Simulation summary

compound & symmetry & system & functional & remark & calculated smallest direct gap [eV] & experiment \\
\hline
α-cristobalite SiO2 & P41212 & -1.5% uniaxial strain along [001] & DFT (PBEsol) & - & 5.509 & unstrained SiO2 (P42/mnm): optical gap = 8.75 eV (single crystal, 290 K, optical absorption threshold) \\
tetragonal Pb2HfTiO6 & P4mm & - & DFT (PBE) & - & 2.153 & - \\
cubic VCoSi & F-43m & -3% biaxial strain in the (001) plane & GW (G0W0 from PBEsol) & - & 1.513 & - \\
cubic ordered Sn0.5Si0.5O2 & F-43m & - & DFT (PBE) & - & 2.983 & - \\
cubic BAs & F-43m & - & DFT (PBEsol) & - & 3.258 & smallest direct gap = 4.12 eV (298 K, ellipsometry) \\
tetragonal ScNbO4 & P-4m2 & at 20 GPa & RPBE & - & 2.332 & ScNbO4 (monoclinic wolframite-type, P2/c) at ambient pressure: band gap = 4.8 eV (powder, UV-vis diffuse reflectance) \\
tetragonal AuGaGeSe4 & I-4 & +4.5% shear strain between [001] and [100] & HSE06@PBE & - & 1.188 & - \\
rhombohedral Li4AgCuAs2 & R3m & - & HSE06 hybrid DFT & - & 0.686 & - \\
monoclinic CuGaW2O8 & P2 & +1.5% shear strain between [001] and [010] & HSE06 hybrid DFT & - & 1.368 & - \\
B2 CsBr & - & -2.4% biaxial strain in the (110) plane & GW (G0W0 from PBE) & - & 6.950 & unstrained CsBr (Pm-3m): band gap = 7.3 eV \\
rhombohedral PbSiCTe & R3m & at 2 GPa & r2SCAN meta-GGA & - & 0.608 & - \\
TiSeTe & - & 2D form & DFT (PBE) & doubtful: the gap is so narrow that the bands may be crossed or inverted & 0.552 & - \\